Simulation summary

At the HSE06 level, CdCl2-type CoCl2 (ε_[11-20] = -1.6%, uniaxial) shows a largest local magnetic moment (spin contribution) of 2.685 μB. Measurements on unstrained CoCl2 (R-3m) find an ordered moment of 3 μB (for Co, neutron diffraction).
At the r2SCAN level, KNiAlF6 (space group Imma) shows a largest local magnetic moment (spin contribution) of 1.770 μB.
According to r2SCANh, Br1 Mn1 N1 (space group P-6m2) (remark: not the ground state) has a largest local magnetic moment (spin contribution) of 4.504 μB.
At the PBE level, CaFeOs2C4 (space group Cmcm) shows a largest local magnetic moment (spin contribution) of 0.000 μB.